PET-MAD-S 1.6 (machine-learned potential) gives TaNbN₂ (P3m1) a modulus of rigidity (Hill average) of 61.81 GPa, a polycrystalline Young's modulus (Hill) of 170.7 GPa, a c11 of 287.4 GPa, a c12 of 195.4 GPa, a c13 of 159.7 GPa and a c33 of 619.5 GPa.
LDA predicts that ZrWGe (Ima2) has an E_f of -0.25 eV per atom.
PBEsol predicts that Ba₂CaWS₆ (I4/m) ((001)-plane biaxial strain: -1%) has an a of 6.809 Å, a length of lattice vector c of 10.32 Å, a crystallographic density Dx of 4.796 g cm⁻³, a mean nearest-neighbor separation of 2.546 Å, a min. S–1NN distance of 2.347 Å and a distance from S to its farthest first-shell neighbor of 2.416 Å.
PBE+D3(BJ) predicts that Sn₂S₂SeTe (P3m1) ((0001)-plane biaxial strain: +0.75%) has an εzz (z normal to the (0001) plane) of -0.640 %.
HSE06@PBE predicts that Mg₂CdCaSe₄ (Cm) has a calculated bandgap of 2.79 eV.
PBEsol predicts that LaBiFe2O6 (R32) (-2.4% biaxial strain in the (0001) plane, other dimensions held) (remark: doubtful) has an energy difference ΔE with respect to the unstrained lattice of 16.56 meV atom⁻¹.
Measurements on V2O3 (monoclinic, antiferromagnetic insulator, C2/c) find a band gap of 0.75 eV (single crystal, optical conductivity). PBE+U gives corundum-type V2O3 (R-3c) (no spin) a calculated bandgap of 0.00 eV.
SevenNet-0 (machine-learned potential) gives Ca₂Br₃I (P-6m2) a mean atomic volume of 42.8 Å3/atom.
SevenNet-0 (machine-learned potential) gives Al6P5As (P3m1) a modulus of rigidity (Hill average) of 32.77 GPa, a polycrystalline Young's modulus (Hill) of 86.95 GPa, a c11 of 128.3 GPa, a c12 of 65.44 GPa, a c13 of 54.72 GPa and a c33 of 146.7 GPa.
PBEsol predicts that K2Hg3Ge2S8 (C2) (-1.5% uniaxial strain along [100]) has a distance from S to its farthest first-shell neighbor of 2.450 Å and an average strain perpendicular to the loading direction of 0.714 %.
PBEsol gives CaSrTi₂O₆ (Amm2) a calculated bandgap of 2.11 eV.
PET-OMat-S (machine-learned potential) predicts that Cd2SeTe (P3m1) (+1.5% biaxial strain in the (0001) plane) has a mean atomic volume of 33.7 Å3/atom.